DFT (PBEsol) gives IrNbSi [#216] (remark: doubtful) an average high-frequency dielectric constant of 21.10 and a long-wavelength refractive index n_∞ averaged over polarisation directions of 4.593.

DFT (PBEsol) gives HgCN2 [#166] (remark: doubtful) an average high-frequency dielectric constant of 6.841 and a long-wavelength refractive index n_∞ averaged over polarisation directions of 2.615.

DFT (PBEsol) predicts that cubic AlN [#216] has an average high-frequency dielectric constant of 4.638, a long-wavelength refractive index n_∞ averaged over polarisation directions of 2.154 and a n_e − n_o of 0.000. Experimentally, it has an electronic permittivity of 4.2 (zinc blende). Experimentally, AlN (phase not stated) has a refractive index of 2.2 (visible light).

r2SCAN+D4 gives KCl an average high-frequency dielectric constant of 2.260, a long-wavelength refractive index n_∞ averaged over polarisation directions of 1.503 and a n_e − n_o of 0.000. Experiment gives it an electronic permittivity of 2.2 (rock salt) and a refractive index of 1.48 (at 1030 nm).

DFT (PBEsol) gives Al2SbAs [#65] (1/1 superlattice) (remark: doubtful) an average high-frequency dielectric constant of 10.57 and a long-wavelength refractive index n_∞ averaged over polarisation directions of 3.251.

SOGGA gives Na4SiGeO6 [#8] (1/1 superlattice) an average high-frequency dielectric constant of 2.595 and a long-wavelength refractive index n_∞ averaged over polarisation directions of 1.611.

SG4 predicts that MgP2 [I4122] (remark: doubtful) has an average high-frequency dielectric constant of 9.343 and a long-wavelength refractive index n_∞ averaged over polarisation directions of 3.057.

DFT (PBEsol) gives AlGaN2 [P-4m2] (3 + 3 superlattice) an average high-frequency dielectric constant of 5.206, a long-wavelength refractive index n_∞ averaged over polarisation directions of 2.282 and a n_e − n_o of -0.006. Measurements on Al0.5Ga0.5N (alloy, P63mc) find an electronic permittivity of 4.4 (film, in the basal plane, infrared ellipsometry).

DFT (PBEsol) gives RbZnP [P63/mmc] (remark: doubtful) an average high-frequency dielectric constant of 8.415 and a long-wavelength refractive index n_∞ averaged over polarisation directions of 2.901.

DFT (PBEsol) gives RhNaSe2 [#166] (remark: doubtful) an average high-frequency dielectric constant of 14.93 and a long-wavelength refractive index n_∞ averaged over polarisation directions of 3.864.

DFT (PBEsol) predicts that K2BrCl [#123] (3/3 superlattice) has an average high-frequency dielectric constant of 2.500, a long-wavelength refractive index n_∞ averaged over polarisation directions of 1.581 and a n_e − n_o of -0.003.

DFT (PBEsol) gives MgCaSbH [#187] an average high-frequency dielectric constant of 11.43 and a long-wavelength refractive index n_∞ averaged over polarisation directions of 3.381.